Computed values

We ran hybrid DFT (HSE06) on nitrogen incorporated on the oxygen sublattice (N_O) in alpha-B6O (25% N) and found that its theoretical widest gap near the Fermi level is 1.462 eV, its theoretical gap between filled and empty levels is 0.730 eV, its net spin moment of the cell is 1 μB and its largest spin moment on one atom is 0.422 μB.

When Pt3Cd (Pm-3m) is calculated with DFT (r2SCAN), the lattice constant a is 4.012 Å. In experiments on it, a = 3.977 Å (α', ordered Cu3Au type).

We ran DFT (r2SCAN) on a Rb-for-K substitution in orthorhombic potassium zirconium oxide (K2ZrO3) (Pnma) (1/8 substitution) and found that its substitution energy is 0.10 eV.

When In substituting for Al (next to 8 Al, 1 Nb and 3 Ti) in TiNbAl6 (C2/m) (1 in 18) is calculated with PET-OMat-S (machine-learned potential), the substitution energy is 0.84 eV.

We ran DFT (PBEsol) on the (1 0 0) face of monoclinic Ga2O3 (17.9 Å film) and found that its surface energy is 0.60 J/m².

When zirconium incorporated on the hafnium sublattice (Zr_Hf) (next to 5 C and 1 N) in Hf6C5N (C2/m, no. 12) (8.33% Zr) is calculated with DFT (PBEsol), the lattice constant a is 16.89 Å, the lattice constant b is 3.253 Å, the lattice constant c is 5.630 Å, the mean distance from the doped site to its 6 nearest neighbours is 2.310 Å and the change in volume per atom is 0.325 %.

We ran DFT (PBEsol) on the (10-10) face of CdZn2Se3 (P63mc, no. 186) (3.5 Å film) and found that its surface energy is 0.28 J/m².

We ran PBE+D3(BJ) on selenium incorporated on the arsenic sublattice (Se_As) in Al2SbAs (P-4m2, no. 115) (1 in 8) (remark: doubtful: it includes the strain energy of another functional's geometry) and found that its substitution energy is 0.38 eV.

When the (10-10) face of wurtzite CdSe (P63mc, no. 186) (14.8 Å film) is calculated with DFT-LDA, the surface energy is 0.39 J/m².

When boron incorporated on the carbon sublattice (B_C) (next to 3 Hf and 3 Ti) in Hf2TiC3 (P-3m1, no. 164) (1 in 12) is calculated with DFT (PBE), the substitution energy is 1.11 eV.

When a neutral vacancy on the manganese sublattice (V_Mn) in InMnO3 (P63/mmc, no. 194) (30-atom cell, from the pure elements) is calculated with DFT (r2SCAN) (remark: not the ground state; doubtful: it includes the strain energy of another functional's geometry), the formation energy is 4.88 eV.

We ran DFT (PBE) on ZrRuV (P-62m, no. 189) and found that its density of states within about 0.4 eV of the Fermi level is 1.038 states/eV per atom.

We ran MACE-MPA-0 (machine-learned potential) on the (1 1 0) face of Ni3Ga2Sb2 (C2/m, no. 12) (3.6 Å film) and found that its surface energy is 0.70 J/m².

We ran DFT (r2SCAN) on neutral boron at an interstitial site (B_i) in cubic Laves phase HfZn2 (24-atom cell) and found that its density of states within about 0.4 eV of the Fermi level is 0.697 states/eV per atom.

When a neutral vacancy on the scandium sublattice (V_Sc) in ScAuGe (P63mc, no. 186) (36-atom cell, from the pure elements) is calculated with DFT (r2SCAN), the formation energy is 2.56 eV.

When germanium incorporated on the silicon sublattice (Ge_Si) in stishovite (SiO2) (1 in 8) is calculated with MACE-MPA-0 (machine-learned potential), the substitution energy is 3.12 eV.

We ran DFT (PBE) on the (110) surface of Sc4InN5 (I4/mmm) (4.6 Å film) and found that its surface energy is 1.02 J/m².

When neutral hydrogen at an interstitial site (H_i) in NbMo2CN2 (P3m1, no. 156) (24-atom cell, from the pure elements) is calculated with PET-MAD-S 1.6 (machine-learned potential), the formation energy is 0.77 eV.

When TaMoN2 (Pmm2) is calculated with DFT-LDA, the formation energy is -1.16 eV per atom.

We ran DFT (PBE) on the (100) surface of Sc5InN6 (C2/m) (9.5 Å film) (remark: doubtful: it includes the strain energy of another functional's geometry) and found that its surface energy is 2.71 J/m².

We ran rev-vdW-DF2 on a two-dimensional crystal of MoReS4 (Pm, no. 6) (1 layer) and found that its formation energy is -0.65 eV per atom.

When the (110) surface of HfZrN2 (P4/mmm) (6.8 Å film) is calculated with WC, the density of states within about 0.2 eV of the Fermi level is 0.345 states/eV per atom.

When the (0 0 1) face of TiO2(B) (C2/m, no. 12) (19.0 Å film) is calculated with DFT (PBEsol) (remark: doubtful: the k-points may have missed a band edge, or a crossing of bands), the ionization potential is 7.01 eV. Experiment gives TiO2 (P42/mnm) an ionisation energy of 7.36 eV (single crystal, (001) face, photoelectron spectroscopy).

When neutral carbon on the nitrogen site (C_N) in Ta6CN2 (P-31m, no. 162) (27-atom cell, from the pure elements) is calculated with DFT (r2SCAN) (remark: doubtful: it includes the strain energy of another functional's geometry), the formation energy is 1.03 eV.